According to PBEsol, trigonal GaInNAs (P3m1) has a cell length a of 3.605 Å, a cell length c of 6.618 Å, a density of 6.096 g/cm^3, a mean nearest-neighbour (NN) spacing of 2.237 Å, a shortest In–X distance (X in the first shell) of 2.170 Å and a maximum first-shell bond length around indium of 2.170 Å.

According to PBE+D3(BJ), trigonal HfSSe (P3m1) ((0001) biaxial strain, ε = +0.5%) has a cell length a of 3.674 Å, a cell length c of 5.913 Å, a density of 6.954 g/cm^3, a mean nearest-neighbour (NN) spacing of 2.583 Å, a shortest Hf–X distance (X in the first shell) of 2.538 Å and a maximum first-shell bond length around hafnium of 2.672 Å.

According to r2SCAN, tetragonal rubidium potassium niobium oxide RbKNb₂O₆ (P4/mmm) (under uniaxial strain of +0.8% in the [001] direction) has a cell length a of 5.676 Å, a cell length c of 4.050 Å, a density of 5.172 g/cm^3, a mean nearest-neighbour (NN) spacing of 2.177 Å, a shortest Rb–X distance (X in the first shell) of 2.838 Å and a maximum first-shell bond length around rubidium of 2.862 Å.

According to PBE, a sheet of GeSb₂Te₄ has a cell length a of 4.268 Å, a mean nearest-neighbour (NN) spacing of 2.989 Å and a thickness excluding van der Waals radii of 11.16 Å.

At the PBEsol level, wurtzite LiCl shows a cell length a of 3.882 Å, a cell length c of 6.167 Å, a density of 1.749 g/cm^3, a mean nearest-neighbour (NN) spacing of 2.355 Å, a shortest Cl–X distance (X in the first shell) of 2.355 Å and a maximum first-shell bond length around chlorine of 2.361 Å. As measured, LiCl (Fm-3m) has a density of 2.07 g/cm³ (theoretical density). As measured, LiCl (P63mc) has a = 3.852, c = 6.118 Å (film, 223 K, powder X-ray diffraction).

According to PBEsol, Co2Pt5NiSi8 (Cm) has a cell length a of 11.74 Å, a lattice parameter b of 6.921 Å, a cell length c of 5.351 Å, a density of 10.52 g/cm^3, a mean nearest-neighbour (NN) spacing of 2.319 Å and a lattice angle β of the conventional cell of 90.01 °.

According to LDA, orthorhombic sodium lanthanum titanium oxide NaLaTi₂O₆ (Pmm2) (at 7.5 gigapascals) has a cell length a of 3.774 Å, a lattice parameter b of 7.657 Å, a cell length c of 3.774 Å, a density of 5.385 g/cm^3, a mean nearest-neighbour (NN) spacing of 2.037 Å and a shortest O–X distance (X in the first shell) of 1.841 Å.

According to PBE, rhombohedral magnesium zinc oxide Mg₂Zn₃O₅ (R3̄m) (at 3 gigapascals) has a cell length a of 3.025 Å, a cell length c of 37.04 Å, a density of 5.513 g/cm^3, a mean nearest-neighbour (NN) spacing of 2.131 Å, a shortest O–X distance (X in the first shell) of 2.108 Å and a maximum first-shell bond length around oxygen of 2.160 Å.

At the PBEsol level, orthorhombic AlGaPSb (Pmm2) ((010) biaxial strain, ε = +1%) shows a cell length a of 4.129 Å, a lattice parameter b of 4.072 Å, a cell length c of 5.860 Å, a density of 4.204 g/cm^3, a mean nearest-neighbour (NN) spacing of 2.471 Å and a shortest Sb–X distance (X in the first shell) of 2.602 Å.

At the PBE+D3(BJ) level, mitrofanovite Pt3Te4 (R-3m) (+1% biaxial strain in the (0001) plane) shows a cell length a of 4.042 Å, a cell length c of 34.41 Å, a density of 11.21 g/cm^3, a mean nearest-neighbour (NN) spacing of 2.657 Å, a shortest Pt–X distance (X in the first shell) of 2.624 Å and a maximum first-shell bond length around platinum of 2.735 Å. In experiments on unstrained Pt3Te4 (R-3m), a = 3.987, c = 35.361 Å (powder X-ray diffraction).

According to PBEsol, tetragonal cobalt nickel silicide CoNi₂Si₆ (I4/mmm) (at 3 gigapascals) has a cell length a of 3.764 Å, a cell length c of 15.90 Å, a density of 5.083 g/cm^3, a mean nearest-neighbour (NN) spacing of 2.289 Å, a shortest Co–X distance (X in the first shell) of 2.286 Å and a maximum first-shell bond length around cobalt of 2.286 Å.

According to PBEsol, orthorhombic Si₂GeO₆ (C222) has a cell length a of 5.143 Å, a lattice parameter b of 9.047 Å, a cell length c of 5.670 Å, a density of 2.830 g/cm^3 and a mean nearest-neighbour (NN) spacing of 1.630 Å.